Relaxed structures from a DFT study of interstitial P in SrTiO3 (Pm-3m)

They can include metastable forms and reference structures, such as a clean host or a free molecule. Learned potentials proposed many of the starting structures, and made any amorphous part.

A periodic cell (O36PSr12Ti12, charge +5), relaxed in r2SCAN with forces of up to 0.22 eV/Å left:
61
Lattice="3.9067 7.8133 3.9067 3.9067 3.9067 -7.8133 -3.9067 7.8133 -3.9067" pbc="T T T"
Ti 1.921 9.694 -9.747
O 1.201 11.957 -9.671
O 1.21 13.578 -8.105
O 2.021 9.788 -7.835
Sr 3.897 11.661 -7.787
Sr -0.009 11.286 -7.302
O 3.893 6.223 -6.311
O 3.839 13.757 -6.176
Ti 1.72 5.996 -6.064
O -1.896 7.803 -5.904
O 2.032 11.714 -5.879
O 5.75 11.738 -5.902
Ti 5.769 13.653 -5.947
O 1.837 15.641 -5.936
O 2.676 4.146 -5.783
O 1.793 7.799 -5.838
O 3.929 9.648 -5.815
Ti -2.044 9.69 -5.832
O 0.028 9.687 -5.751
Ti 1.999 9.731 -5.787
Ti 5.864 9.815 -5.832
Ti 1.919 13.644 -5.755
O 3.906 17.366 -5.775
O 0.007 5.677 -5.632
O 0.023 13.568 -5.646
P 3.9 5.165 -5.206
O 2.708 5.748 -4.192
O 5.541 13.658 -3.974
Sr 0.013 7.85 -3.926
Sr 3.942 7.975 -3.861
O -1.785 9.75 -3.901
O 1.962 9.805 -3.889
O 5.94 9.886 -3.9
Sr 0.07 11.745 -3.879
Sr 3.853 11.684 -3.949
O 2.142 13.672 -3.939
Sr 3.826 15.65 -3.925
Sr 0.017 3.856 -3.836
O -0.002 6.036 -2.105
O 2.13 7.817 -2.051
Ti -1.714 9.941 -2.089
O 0.001 13.795 -2.092
O -1.862 3.932 -1.998
O 1.869 3.937 -1.98
O 3.983 10.017 -1.996
Ti 2.009 5.873 -1.857
Ti 5.937 9.691 -1.943
Ti 2.075 9.769 -1.931
O 1.804 11.733 -1.938
O -1.725 11.756 -1.898
Ti 1.893 13.648 -1.878
O -0.021 1.902 -1.84
O 0.015 9.564 -1.794
Sr -0.003 4.04 -0.146
O 1.847 5.887 -0.028
Sr 3.916 7.827 -0.001
O 2.096 9.757 -0.018
O 5.825 9.772 0.007
Sr 0.053 11.78 0.012
O 1.815 13.785 0.01
Sr 3.881 7.792 3.729

A periodic cell (O36PSr12Ti12, charge +4, atomic moments summing to 0.7 μB), relaxed in r2SCAN with forces of up to 0.30 eV/Å left:
61
Lattice="3.9067 7.8133 3.9067 3.9067 3.9067 -7.8133 -3.9067 7.8133 -3.9067" pbc="T T T"
Ti 2.003 9.684 -9.666
Ti 2.001 13.758 -9.683
O 1.915 13.576 -7.853
Sr 0.063 7.803 -7.788
Sr 3.899 7.789 -7.79
O 1.952 9.9 -7.844
Sr 0.003 11.74 -7.837
Sr 3.909 15.661 -7.788
Ti -1.92 9.857 -5.965
O 3.889 5.838 -5.926
Ti 2.009 5.857 -5.864
O 2.016 7.835 -5.931
O 3.901 9.756 -5.906
O 5.791 11.721 -5.905
Ti 2 13.681 -5.859
O 3.871 13.727 -5.905
O 1.868 15.606 -5.932
O -0.03 9.729 -5.832
Ti 2.032 9.828 -5.847
O 1.967 11.739 -5.814
O 0.006 13.589 -5.794
O 3.859 17.554 -5.826
O -0.051 5.938 -5.745
O -2.133 7.81 -5.538
Sr 0.064 3.939 -3.92
O 2.07 5.808 -3.894
O -2.16 6.18 -3.912
P -1.821 7.796 -3.919
Sr 0.755 7.83 -3.89
Sr 4.011 7.84 -3.912
O -2.06 9.431 -3.921
O 5.804 9.73 -3.933
O 2.052 9.846 -3.892
Sr 0.048 11.687 -3.922
Sr 3.893 11.697 -3.923
Sr 7.272 11.718 -3.923
O 5.749 13.679 -3.922
O 1.995 13.779 -3.881
O 1.93 17.458 -3.879
O -2.109 7.808 -2.296
Ti 1.988 13.582 -2.05
O -0.033 5.923 -2.044
O -0.024 9.699 -2.012
Ti 5.885 9.72 -1.967
O -0.044 13.654 -2.016
O 1.916 3.869 -1.871
Ti 2.043 5.856 -1.912
O 2.075 7.811 -1.89
Ti 2.036 9.775 -1.884
O 3.897 9.814 -1.888
O 5.793 11.709 -1.941
O 1.923 11.756 -1.856
O 1.889 5.846 -0.021
Sr 0.069 7.824 0.004
Sr 3.897 7.81 -0.006
O 1.901 9.788 0.001
O 1.94 3.862 1.85
Ti 1.974 5.864 1.889
Ti 1.968 9.771 1.921
O 1.937 11.763 1.878
O 3.855 9.784 1.955

A periodic cell (O78PSr26Ti26, charge +4, atomic moments summing to 0.7 μB), relaxed in r2SCAN:
131
Lattice="11.72 3.9067 0 0 11.72 -3.9067 3.9067 0 11.72" pbc="T T T"
O 1.814 11.719 -2.283
O 1.99 7.845 -2.072
O 3.897 9.851 -2.045
O 9.746 11.71 -1.961
O 5.822 7.817 -1.933
Ti 5.951 9.731 -1.927
O 7.843 9.707 -1.876
Ti 9.808 9.756 -1.947
O 5.989 11.718 -1.875
O 11.719 13.64 -1.915
O 7.831 13.711 -1.884
Ti 9.799 13.65 -1.903
Ti 2 9.669 -1.848
O 1.827 1.615 0
O 6.001 2.016 0.008
Sr 4.008 3.937 0.011
Sr 7.773 3.93 0.01
Sr 11.187 3.917 0.002
O 1.947 5.935 -0.023
O 5.892 5.868 0.018
O 9.716 5.874 -0.002
Sr 3.974 7.782 0.038
Sr 7.854 7.794 0.019
Sr 11.688 7.836 0.013
O 5.825 9.728 0.012
O 9.826 9.775 0.007
O 2.008 9.871 -0.033
Sr 3.993 11.724 0.005
Sr 7.857 11.711 0.004
Sr 11.703 11.699 0.037
O 9.772 13.652 0.016
O 1.995 3.883 1.823
O 3.904 1.879 1.878
Ti 1.978 5.927 1.935
O 3.919 5.87 1.931
O 1.969 7.831 1.91
Ti 5.883 9.771 1.917
O 7.82 9.775 1.931
Ti 9.783 9.771 1.946
O 5.876 11.722 1.915
O 11.742 13.677 1.928
Ti 5.948 2 1.987
Ti 1.998 2.066 2.05
O 5.848 3.918 1.991
O 9.753 3.909 1.982
Ti 5.892 5.883 1.979
O 7.809 5.871 1.995
Ti 9.786 5.892 1.997
O 11.72 5.896 1.967
O 5.864 7.831 2.018
O 9.756 7.821 1.954
O 11.742 9.744 1.985
Ti 1.975 9.801 2.003
O 3.924 9.775 1.984
O 9.79 11.722 1.985
Ti 9.793 13.677 1.953
O 1.995 1.858 3.869
O 5.836 1.989 3.922
Sr 7.858 3.923 3.914
Sr 11.694 3.918 3.931
Sr 3.967 3.951 3.931
O 2.013 5.845 3.873
O 5.85 5.883 3.949
O 9.77 5.877 3.914
Sr 3.903 7.784 3.891
Sr 7.866 7.781 3.887
Sr 11.726 7.832 3.912
O 9.735 9.744 3.907
O 5.91 9.871 3.945
Sr 3.887 11.725 3.904
Sr 7.912 11.721 3.891
Sr 11.744 11.715 3.9
O 9.756 13.71 3.903
O 13.678 13.654 3.889
Ti 5.889 1.926 5.822
O 9.793 3.916 5.847
O 11.745 5.887 5.832
O 9.746 7.817 5.849
O 13.733 7.8 5.8
O 3.903 9.733 5.826
Ti 5.904 9.657 5.764
Ti 9.845 9.731 5.817
O 11.753 9.701 5.787
Ti 13.71 9.75 5.838
O 9.904 11.722 5.804
O 13.646 11.708 5.842
Ti 13.699 13.648 5.837
Ti 9.854 13.716 5.815
O 11.739 13.716 5.796
O 1.966 0.006 5.889
O 3.929 1.942 5.884
O 7.821 1.962 5.865
O 5.862 3.896 5.907
Ti 5.897 5.798 5.886
O 3.927 5.893 5.886
O 7.825 5.857 5.866
Ti 9.802 5.858 5.868
Ti 13.706 5.864 5.902
O 5.901 7.843 5.993
O 7.808 9.846 5.955
O 5.723 11.717 6.192
Sr 3.893 3.932 7.793
Sr 7.891 3.939 7.782
Sr 11.746 3.933 7.816
O 5.882 5.789 7.842
O 9.776 5.877 7.812
O 13.673 5.891 7.799
Sr 3.885 7.787 7.81
Sr 7.916 7.8 7.81
Sr 11.752 7.821 7.805
O 9.927 9.727 7.821
O 13.66 9.755 7.802
O 5.701 10.098 7.815
P 6.017 11.713 7.815
Sr 8.593 11.728 7.816
Sr 11.876 11.72 7.809
O 13.633 13.659 7.809
O 5.889 1.849 7.852
Ti 5.901 2.053 9.669
O 13.658 3.914 9.727
O 3.931 5.871 9.747
O 11.718 5.891 9.741
O 7.807 1.882 9.839
O 3.907 1.977 9.752
O 9.756 3.92 9.761
Ti 5.9 5.862 9.769
O 7.819 5.859 9.781
Ti 9.805 5.875 9.772
Ti 13.689 5.897 9.755
O 13.703 7.82 9.765
O 5.89 3.878 9.89

A periodic cell (O36PSr12Ti12, charge +4, net moment 1 μB), relaxed in HSE06:
61
Lattice="3.9067 7.8133 3.9067 3.9067 3.9067 -7.8133 -3.9067 7.8133 -3.9067" pbc="T T T"
Ti 2.025 9.679 -9.658
Ti 2.023 13.766 -9.679
O 1.934 9.888 -7.856
O 1.919 13.59 -7.862
Sr 0.075 7.801 -7.782
Sr 3.905 7.787 -7.783
Sr 0.011 11.747 -7.844
Sr 3.92 15.664 -7.787
Ti -1.895 9.864 -5.969
O 3.872 5.842 -5.907
Ti 2.035 5.857 -5.863
O 2.001 7.833 -5.926
O 3.891 9.76 -5.92
O 5.789 11.72 -5.897
Ti 2.025 13.682 -5.859
O 3.855 13.727 -5.894
O 1.857 15.603 -5.922
O -0.071 5.922 -5.773
O -0.043 9.741 -5.831
Ti 2.055 9.835 -5.842
O 1.966 11.737 -5.826
O -0.007 13.588 -5.808
O 3.834 17.546 -5.835
O -2.133 7.81 -5.533
Sr 0.081 3.945 -3.923
O 2.041 5.808 -3.892
O -2.151 6.188 -3.912
P -1.825 7.801 -3.918
Sr 0.745 7.831 -3.891
Sr 4.016 7.842 -3.913
O -2.081 9.426 -3.92
O 5.789 9.734 -3.926
O 2.05 9.839 -3.901
Sr 0.067 11.689 -3.924
Sr 3.904 11.693 -3.924
Sr 7.267 11.712 -3.922
O 5.763 13.679 -3.926
O 1.97 13.763 -3.873
O 1.925 17.471 -3.865
O -2.113 7.807 -2.299
Ti 2.007 13.576 -2.053
O -0.049 5.91 -2.02
O -0.04 9.712 -2.014
Ti 5.907 9.716 -1.971
O -0.066 13.649 -2.004
O 1.913 3.86 -1.875
Ti 2.07 5.857 -1.909
O 2.065 7.81 -1.896
Ti 2.061 9.775 -1.871
O 3.879 9.815 -1.877
O 5.794 11.711 -1.947
O 1.918 11.764 -1.862
O 1.904 5.847 -0.021
Sr 0.081 7.819 0.005
Sr 3.909 7.811 -0.006
O 1.883 9.783 -0.004
O 1.926 3.852 1.855
Ti 1.993 5.867 1.878
Ti 1.996 9.775 1.921
O 3.833 9.789 1.938
O 1.923 11.772 1.882

A periodic cell (O36PSr12Ti12, charge +4, net moment 1 μB), relaxed in DD-RSH-CAM with forces of up to 0.13 eV/Å left:
61
Lattice="3.9067 7.8133 3.9067 3.9067 3.9067 -7.8133 -3.9067 7.8133 -3.9067" pbc="T T T"
Ti 2.016 9.678 -9.658
Ti 2.015 13.766 -9.678
O 1.934 9.883 -7.855
O 1.92 13.596 -7.861
Sr 0.071 7.796 -7.783
Sr 3.898 7.789 -7.781
Sr 0.003 11.748 -7.841
Sr 3.913 15.66 -7.785
Ti -1.905 9.864 -5.969
O 3.876 5.843 -5.899
Ti 2.029 5.855 -5.866
O 2.001 7.833 -5.924
O 3.892 9.768 -5.919
O 5.797 11.72 -5.894
Ti 2.017 13.68 -5.86
O 3.859 13.72 -5.891
O 1.867 15.604 -5.917
O -0.069 5.914 -5.79
O -0.044 9.748 -5.837
Ti 2.046 9.836 -5.848
O 1.966 11.737 -5.829
O -0.007 13.598 -5.813
O 3.839 17.546 -5.837
O -2.117 7.81 -5.522
Sr 0.078 3.946 -3.928
O 2.032 5.808 -3.893
O -2.132 6.2 -3.911
P -1.816 7.802 -3.917
Sr 0.751 7.832 -3.894
Sr 4.014 7.846 -3.908
O -2.071 9.416 -3.919
O 5.792 9.736 -3.925
O 2.046 9.839 -3.902
Sr 0.064 11.688 -3.929
Sr 3.9 11.691 -3.925
Sr 7.27 11.709 -3.922
O 5.776 13.677 -3.924
O 1.962 13.755 -3.874
O 1.922 17.478 -3.865
O -2.097 7.808 -2.308
Ti 1.998 13.576 -2.053
O -0.05 5.898 -2.006
O -0.04 9.725 -2.002
Ti 5.903 9.715 -1.968
O -0.061 13.646 -2.001
O 1.919 3.861 -1.878
Ti 2.061 5.854 -1.909
O 2.056 7.811 -1.897
Ti 2.054 9.779 -1.872
O 3.882 9.808 -1.884
O 5.8 11.712 -1.95
O 1.922 11.764 -1.863
O 1.914 5.848 -0.02
Sr 0.084 7.82 0.008
Sr 3.899 7.812 -0.012
O 1.893 9.782 -0.002
O 1.921 3.853 1.857
Ti 1.987 5.864 1.877
Ti 1.99 9.775 1.92
O 3.839 9.791 1.936
O 1.918 11.771 1.886

A periodic cell (O36PSr12Ti12, charge +3), relaxed in r2SCAN with forces of up to 0.15 eV/Å left:
61
Lattice="3.9067 7.8133 3.9067 3.9067 3.9067 -7.8133 -3.9067 7.8133 -3.9067" pbc="T T T"
O 1.4 11.786 -10.107
Ti 1.921 9.712 -9.72
P 0.003 12.211 -9.412
O 1.907 13.605 -7.876
Sr -0.032 7.891 -7.785
O -1.869 9.896 -7.841
O 1.917 9.885 -7.84
Sr 3.891 11.76 -7.754
Sr -0.021 11.666 -6.938
O 2.505 3.982 -6.204
O 3.902 5.939 -5.979
O 3.906 13.854 -5.961
Ti 1.795 6.012 -5.87
O -1.887 7.822 -5.903
O 1.886 7.82 -5.898
O 3.903 9.643 -5.88
Ti 5.807 9.806 -5.856
O 5.727 11.751 -5.877
O 1.818 15.668 -5.876
O 3.917 17.333 -5.909
Ti -2.005 9.74 -5.8
Ti 1.997 9.782 -5.754
Ti 1.983 13.72 -5.794
Ti 5.82 13.712 -5.847
O 0.03 9.706 -5.698
O 2.096 11.734 -5.75
O 0.006 13.685 -5.71
O 1.974 5.831 -3.966
O 5.869 9.76 -3.956
O 5.777 13.77 -3.959
Sr 3.927 7.771 -3.877
Sr -0.028 7.856 -3.915
O 2.053 9.729 -3.894
O -1.954 9.831 -3.924
Sr 3.922 11.731 -3.906
O 2.076 13.729 -3.931
Sr 0.024 3.918 -3.828
Sr 0.008 11.783 -3.806
O -0.015 13.744 -2.099
O -1.772 3.96 -1.969
O -0.059 6.159 -1.992
O 2.129 7.864 -1.975
O 0.014 9.597 -1.983
Ti -1.775 9.914 -1.953
O -1.846 11.73 -1.973
O 1.803 11.72 -2.026
O 1.777 3.974 -1.884
Ti 1.88 5.942 -1.897
Ti 5.923 9.706 -1.933
Ti 2.074 9.786 -1.916
O 3.988 10.04 -1.934
O 3.914 13.482 -1.945
Ti 1.932 13.626 -1.945
O 1.931 13.666 -0.068
Sr -0.001 3.924 -0.013
O 1.845 5.919 -0.012
Sr 3.905 7.815 -0.031
O 1.972 9.814 -0.03
Sr 0.042 11.748 -0.001
O 3.901 9.689 1.906
Sr 3.886 7.735 3.449
